Crystal, Space group, Case, Method, Remark, Result, expt.
Pb3S2Se, "C2/m, monoclinic", "Bi_Pb (next to 3 S and 3 Se), with 16.7% bismuth", PBEsol, -, unit-cell parameter a 18.25 angstrom; unit-cell parameter b 4.359 angstrom; unit-cell parameter c 8.187 angstrom; average nearest-neighbor distance at the 6-coordinate dopant site 2.923 angstrom; lattice volume change on a per-atom basis -0.518 %, -
Pt2Ni3, C2/m, "(001) surface, 12.4 Å film", PBEsol, -, density of states within about 0.2 eV of the Fermi energy 1.541 states/eV per atom; spin polarisation near the Fermi level -55.60 %; largest atomic spin magnetic moment 0.763 μB, -
Ag, -, "(001) film, about 10 Å thick, with Ni for the outermost Ag", PBE, -, magnetic moment per atom 0.2 Bohr magnetons per atom, -
diiron silicide (Fe2Si), "P-3m1, trigonal", "(10-10) surface plane, 13.5 Å thin film", PBEsol, -, surface energy 2.6 J/m^2, -
ordered In0.5Ga0.5S0.5Se0.5, "P3m1, trigonal", "v_Se× (next to 3 Ga), 32 atoms per supercell", PBE+D3(BJ), -, average outward relaxation of the first-neighbor shell around the defect -0.134 angstrom; largest displacement of a host atom 0.369 angstrom, -
Cs2HF(11-20) slab, "R-3m, rhombohedral", 4.4 Å thin film, PBEsol+D3(BJ), -, electron affinity 0.6 eV, -
AgCu6, C2/m, "(001) surface, 11.5 Å film", PBEsol, -, surface energy 2.0 J/m^2, -
ordered YTa0.5Nb0.5O4, "C2, monoclinic", -, SevenNet-0 (machine-learned potential), -, Hill-averaged shear modulus G_H 58.63 GPa; Young's modulus (Voigt–Reuss–Hill average) 154.0 GPa; Hill-averaged Poisson ratio 0.314; polycrystalline P-wave velocity 5.850 km s⁻¹; v_t (polycrystal) 3.048 km s⁻¹; Debye temperature from elastic wave velocities 435.1 K, -
Ta5NbN3, "Cm, monoclinic", -, PBE, -, calculated band gap 0.0 eV, -
Na5Li3O4, P-43m, -, LDA (VWN), doubtful, orientationally averaged effective hole mass (harmonic average) 1.466 m_e, -
ordered Al0.75Ga0.25As, "P-43m, cubic", -, PBEsol+D3(BJ), -, mean atomic volume 23 Å3/atom, -
CsCl-type RuSi, Pm-3m, "neutral Si vacancy, 32-atom cell", PBEsol, -, average outward relaxation of the first-neighbor shell around the defect 0.051 angstrom; largest displacement of a host atom 0.084 angstrom, -
ordered AlP0.2As0.8(100) slab, "Imm2, orthorhombic", 6.0 Å thin film, PBEsol, -, electron affinity 5.2 eV, -
ordered Zr0.4Ti0.6N(001) slab, "C2/m, monoclinic", 4.9 Å thin film, PBEsol, -, density of states within about 0.2 eV of the Fermi energy 0.416 states/eV per atom, -
Mo2WO9, "P-3m1, trigonal", -, PBEsol, -, ΔH_f -2.0 eV atom⁻¹, -
Nb2CN, "R-3m, rhombohedral", -, PBE, -, density of states within about 0.4 eV of the Fermi energy 0.332 states/eV per atom, -
LiI, Fm-3m, -, r2SCAN, -, mean atomic volume 27 Å3/atom, volume 27.00 Å³/atom (diffraction)
boron nitride (BN), -, isolated sheet, PBEsol, -, valence band maximum below the vacuum level 6.0 eV, -
V6Ni16Si7, "Fm-3m, cubic", "Ni_Si× (site 2 of 2), 29 atoms per supercell", PBE, -, density of states within about 0.4 eV of the Fermi energy 0.988 states/eV per atom; spin polarisation near the Fermi level 23.00 %; net μ_spin per cell 6.131 μB; largest atomic spin magnetic moment 0.777 μB, -
SnGe3, P3m1, "Sb substituting for Ge (next to 1 Ge and 3 Sn), 1 in 27", PBEsol, -, density of states within about 0.4 eV of the Fermi energy 0.162 states/eV per atom, -
GaAlO3, R3c, -, revTPSS, -, calculated largest energy gap near the Fermi level 3.993 eV; calculated electronic gap between occupied and empty levels 3.993 eV, "GaAlO3 (alloy, R-3c): band gap 6.45 eV (film, XPS energy-loss onset)"
ordered Si0.5Ge0.5, "P21/m, monoclinic", "S_Ge (next to 3 Ge and 1 Si), biaxially strained by +2% in the (001) plane ({110} in cubic notation), substituted fraction 1/16", PBEsol, -, unit-cell parameter a 5.644 angstrom; unit-cell parameter b 4.002 angstrom; unit-cell parameter c 7.755 angstrom; average nearest-neighbor distance at the 4-coordinate dopant site 2.528 angstrom; lattice volume change on a per-atom basis -0.228 %, -
In3B2AlSb6, P2, "Ge substituting for Sb (next to 1 B), 1 in 12", PBEsol, -, ΔE_sub 0.2 eV, -
V3CN2, "P-3m1, trigonal", -, PBE, -, density of states within about 0.2 eV of the Fermi energy 0.696 states/eV per atom, -